[MACE-MPA-0 (machine-learned potential)] IrNi₂PtSi₄ (Pm), +1% [001] uniaxial strain: strain energy E_s = 0.564 meV/atom, uniaxial stress (tension positive) = 1.351 GPa
[LDA] BN (F-43m): calculated direct gap E_g,dir = 8.839 eV; vs experiment: BN (hexagonal (h-BN), P63/mmc): smallest direct gap = 6.45 eV (film, doped, 300 K, photocurrent excitation spectroscopy)